| crystal | symmetry | case | functional | remark | result | measured |
|---|---|---|---|---|---|---|
| trirutile Ta2VO6 | - | gallium atom occupying a vanadium lattice site, 1 in 4 | r2SCAN+D3(BJ)-ATM | not the ground state; doubtful: the moment doesn't fit the electron count, so bands are partly filled on this k-mesh | calculated widest DOS gap near the Fermi level EF 0.275 eV; calculated E_LUMO − E_HOMO 0.000 eV | - |
| Ni2 Sn1 Zr2 | P42/mnm | (1 0 0) facet, 7.0 Å film | HSEsol | - | density of states within about 0.2 eV of the Fermi energy 0.563 states/eV per atom | - |
| Ir4 P4 Sc1 Ta2 Y1 | Pm | - | HSE06 hybrid DFT | - | ΔHf -0.95 eV per atom | - |
| Hg4 Se1 Te4 Zn1 | P1 | - | MS1 | - | calculated band gap Eg 0.00 eV | - |
| O6 Sc1 Ta1 Ti1 | P42nm | (1 0 0) facet, 9.4 Å film | HSE06 hybrid DFT | - | calculated band gap Eg 4.43 eV | - |
| Fe4 Mn3 | C2/m | - | r2SCAN meta-GGA | doubtful | ΔHf 0.13 eV per atom | - |
| Ge1 In2 O6 Zn1 | R3 | neutral copper in an interstitial position, 40-atom cell, from the pure elements | HSE06 hybrid DFT | doubtful: it includes the strain energy of another functional's geometry | ΔEf 4.15 eV | - |
| Ca1 Mg2 Rh1 | Cmcm | neutral rhodium vacancy, 32-atom cell, from the pure elements | optB88-vdW | doubtful: it includes the strain energy of another functional's geometry | ΔEf 1.34 eV | - |
| In3GaAs4 | P3m1 | neutral In-on-As antisite (site 1 of 4), 32-atom cell | HSE06 hybrid DFT | - | calculated E_LUMO − E_HOMO 0.000 eV | - |
| Pt1 Ti1 | Pnma | - | r2SCAN meta-GGA | - | density of states within about 0.2 eV of the Fermi energy 0.591 states/eV per atom | - |
| Ag6GaAl | P4/mmm | - | r2SCAN+D3(BJ) | - | density of states within about 0.4 eV of the Fermi energy 0.274 states/eV per atom | - |
| Co1 Fe5 Rh2 | I4/mmm | - | PET-OMat-S (machine-learned potential) | - | ΔHf -0.02 eV per atom | - |
| As1 Fe3 | Pm-3m | (1 1 1) facet, 6.2 Å film | PBEsol+DMFT | - | maximum PM-phase persistent d-shell moment 1.973 Bohr magnetons; max. instantaneous d moment 2.436 Bohr magnetons; mass enhancement factor 4.948 | - |
| BaMgAu | P-6m2 | La substituting for Ba, 1 in 8 | vdW-DF3-opt2 | doubtful: it includes the strain energy of another functional's geometry | energy of substitution 0.19 eV | - |
| Cu1 Ir4 Ni3 | Fmm2 | - | TM | - | density of states within about 0.4 eV of the Fermi energy 1.288 states/eV per atom | - |
| I7 Ta3 Te1 | P63mc | - | r2SCAN+D3(BJ)+SOC | - | mh* (harmonic average over directions) 1.782 m0 | - |
| As2 Ga3 In1 P2 | P-4m2 | - | RS-DDH | - | calculated widest DOS gap near the Fermi level EF 1.292 eV; calculated E_LUMO − E_HOMO 1.292 eV | - |
| Ir2 O9 Sr4 | P-3m1 | - | r2SCAN meta-GGA | - | ΔHf -2.09 eV per atom | - |
| Al12 Mo1 Ti1 W2 | Pmm2 | neutral oxygen in an interstitial position, 32-atom cell | r2SCAN meta-GGA | - | maximum change in position of a host atom 0.407 Å | - |
| Cu1 Ir2 Nb1 | - | (100) thin film, about 8 Å thick ({110} on the underlying tetragonal axes), with Ag for the outermost Cu | vdW-DF3-opt1 | - | density of states within about 0.2 eV of the Fermi energy 0.828 states/eV per atom | - |
| FeRh2Sn | I4/mmm | (100) surface, 4.1 Å film | PBEsol+DMFT | - | calculated band gap Eg 0.00 eV | - |
| Cu2TlAlSe4 | I-4 | Sn substituting for Al, 1 in 4 | r2SCAN meta-GGA | - | energy of substitution 1.95 eV | - |
| Sc2 Se3 | P-3m1 | 2D slab, 1 layer | rev-vdW-DF2 | - | ΔHf -1.65 eV per atom | - |
| laitakarite (Bi4Se3) | R-3m | scandium atom occupying a bismuth lattice site (6-fold site), 1 in 16 | PET-MAD-S 1.6+D3(BJ) (machine-learned potential) | - | energy of substitution -3.36 eV | - |
| Rh2Al3 | P-3m1 | neutral Al vacancy (6-fold site), 30-atom cell, Al-rich | PET-OMAD-S (machine-learned potential) | - | ΔEf 3.14 eV | - |
| Co5 Te6 | R-3 | (10-11) facet, 16.2 Å film | HSE06 hybrid DFT | - | calculated band gap Eg 0.00 eV | - |
| NiTe | R3m | - | rVV10 | - | density of states within about 0.2 eV of the Fermi energy 0.739 states/eV per atom; mean carrier speed at the Fermi energy 4.473 10⁵ m/s | - |
| InAlPSb | Cc | (010) surface, 8.5 Å film | HSE06 hybrid DFT | - | calculated band gap Eg 1.68 eV | - |
| Ga1 La2 Ni2 | Cmmm | neutral lanthanum vacancy, 30-atom cell | SOGGA | - | density of states within about 0.4 eV of the Fermi energy 0.784 states/eV per atom | - |
| MnTiVSe4 | P1 | - | GGA-PBEsol | - | density of states within about 0.4 eV of the Fermi energy 0.551 states/eV per atom; maximum atom-resolved spin moment 3.712 Bohr magnetons | - |
| Bi2 Se2 Te1 | R3m | 2D slab, 2 layers | rVV10 | doubtful | ionization potential (IP) 5.15 eV | - |
| La1 O3 Sc1 | P-6m2 | - | r2SCAN meta-GGA | - | average volume per atom 18.6 A^3/atom | La1 O3 Sc1 (Pnma): volume 13.31 Å³/atom (diffraction) |